Simulation summary

| formula | symmetry | case | theory | cell volume per atom [Å³/atom] | experiment |
|---|---|---|---|---|---|
| Mg4CBr4 | I4/mmm, no. 139 | under 3 GPa pressure | PBE | 19 | - |
| Cu3Au-type TiZn3 | - | - | MACE-MPA-0 (machine-learned potential) | 15 | volume = 15.20 Å³/atom (diffraction) |
| ScInN2 | C2/m, no. 12 | - | SevenNet-l3i5 (machine-learned potential) | 12 | - |
| PdIr | R-3m, no. 166 | -1.2% (0001) biaxial strain | PBEsol | 14 | - |
| 18R-ZnS | R3m | +0.5% biaxial strain in the (0001) plane | PBE | 20 | unstrained ZnS (8-layer polytype, P63mc): volume = 19.71 Å³/atom (diffraction) |
| NbV4Si3 | I4/mcm, no. 140 | - | PBEsol | 13 | - |
| Pb2BrI3 | P3m1, no. 156 | - | PBE+D3(BJ) | 40 | - |
| palladium(II) bromide | R-3m, no. 166 | - | LDA | 22 | PdBr2 (C2/c): volume = 27.39 Å³/atom (diffraction) |
| Hf3CrN4 | Pm-3m | - | PBE | 11 | - |
| TiTaSi4 | F222, no. 22 | [100] axis strained uniaxially by +4.5% | r2SCAN | 15 | - |
| diamond-cubic germanium | - | - | vdW-DF-cx | 24 | volume = 22.64 Å³/atom (298 K, diffraction) |
| WCrSi4 | Cmmm | - | PET-OMAD-S (machine-learned potential) | 13 | - |